HSE gives CdZn3Se4 [P21] a calculated smallest direct gap of 2.22 eV and a calculated Eg^SOC of 2.08 eV. In experiments on CdZn3Se4 (alloy, F-43m), the band gap is 2.46 eV (film, 15 K, photoluminescence).
HSE gives MgAs4 [P21/c] a calculated smallest direct gap of 0.88 eV.
HSE predicts that β-Ga2Se3 [Cc] has a calculated smallest direct gap of 2.10 eV, a D_calc of 4.90 g cm⁻³ and an E_compound − E_competing phases of -16 meV/atom. In experiments on it, the band gap is 1.98 eV (β, 300 K, electrical).
HSE predicts that Sm₄Ti₃O₁₂ [R3̄, No. 148] (remark: 4f levels left out) has a calculated smallest direct gap of 4.52 eV.
HSE predicts that HgSi₃C₃ [Pm3̄n, No. 223] has a calculated smallest direct gap of 2.45 eV.
r²SCAN predicts that SrLa₄Ti₄O₁₅ [P3̄c1, No. 165] has a calculated smallest direct gap of 3.18 eV. When it is measured, the band gap is 3.82 eV (powder, diffuse reflectance onset).
HSE gives LiGaWMo2O8 [Cm] a calculated smallest direct gap of 2.55 eV, a calculated Eg^SOC of 2.55 eV, a D_calc of 7.27 g cm⁻³ and an E_compound − E_competing phases of 23 meV/atom.
HSE predicts that Bi6MoO12 [R-3] has a calculated smallest direct gap of 2.98 eV.
HSE predicts that Ga₃Ge₂As₃H₄Cl₄ [P3m1, No. 156] has a calculated smallest direct gap of 1.64 eV and a calculated Eg^SOC of 1.54 eV.
HSE06+D3 gives As₂Te₂S [R3̄m, No. 166] a calculated smallest direct gap of 0.83 eV, a calculated Eg^SOC of 0.51 eV, a D_calc of 6.14 g cm⁻³ and an E_compound − E_competing phases of 18 meV/atom.
HSE predicts that CdZn₅Se₃S₃ [Pmm2, No. 25] has a calculated smallest direct gap of 2.12 eV, a D_calc of 4.79 g cm⁻³ and an E_compound − E_competing phases of 26 meV/atom.
HSE gives Sn₂Ge [P4₃2₁2, No. 96] a calculated smallest direct gap of 0.56 eV.
HSE predicts that Au3AsS3 [P-3m1] has a calculated smallest direct gap of 2.52 eV.
HSE gives HgAs2 [P-3m1] a calculated smallest direct gap of 1.57 eV.
HSE gives SrNb₂N₄ [P2₁/c, No. 14] a calculated smallest direct gap of 3.44 eV, a D_calc of 4.56 g cm⁻³ and an E_compound − E_competing phases of -16 meV/atom.
HSE gives WMn₂P₁₂ [C2/c, No. 15] a calculated smallest direct gap of 0.98 eV.